Calculated properties

MnFeNi2P2 in Pmn2_1 (uniaxially strained by +2% along [100]) was studied in DFT (PBE), where its DOS within ~0.4 eV of EF equals 0.704 states/eV per atom, its electron spin polarization in an energy window around EF equals -45.38 %, its max. atomic spin moment ms equals 2.115 μ_B, its strain energy equals 2.519 meV atom⁻¹ and its σ (uniaxial, tension positive) equals 3.600 GPa.
Within DFT (PBE), GdCuSn in P6_3mc is found to have an average volume per atom of 22.3 A^3/atom.
Within DFT-LDA, TiVGe4 in F222 (-2.4% biaxial strain parallel to (001), zero out-of-plane strain) is found to have a DOS within ~0.2 eV of EF of 0.356 states/eV per atom and a ⟨σ∥⟩ (tension positive) of -8.093 GPa.
Within DFT (PBEsol), a sheet of Au2Ga2S3Te is found to have a DOS within ~0.2 eV of EF of 0.222 states/eV per atom.
Within DFT (PBE), HfTa2C2Si in P-3m1 (under 2.5 GPa) is found to have a computed VBM–CBM gap of 0.00 eV.
Within LAK, a two-dimensional crystal of Sb2Se2Te (strained +3% along both in-plane axes) (remark: doubtful) is found to have an E_vac − E_CBM of 5.24 eV.
Eu2TiO4 in I4/mmm was studied in PBEsol+U (remark: doubtful), where its DOS within ~0.2 eV of EF equals 0.173 states/eV per atom and its electron spin polarization in an energy window around EF equals 75.15 %.
NaFeNb2O6 in P4/mmm (at 2.5 GPa) was studied in DFT (PBE), where its volumetric strain equals -1.299 %.
Experimentally, SiC (3C) at ambient pressure has a band gap of 2.3 eV (indirect; same value listed for 0 K and room temperature). Within LDA (VWN), SiC in P6_3/mmc (under 2 GPa) is found to have a computed VBM–CBM gap of 0.35 eV.
Within DFT (PBE), HfSiC2 in P3m1 ([1-100], [0001] shear strain component = +1.5%) (remark: without LO-TO splitting) is found to have a top zone-centre optical mode of 804 cm-1.
When PtAl2 (Fm-3m) is measured, the volume is 17.20 Å³/atom (diffraction). fluorite-type PtAl2 in Fm-3m was studied in DFT (PBEsol), where its average volume per atom equals 17.2 A^3/atom.
PbSnS3 in R3m was studied in rev-vdW-DF2, where its average volume per atom equals 24.5 A^3/atom.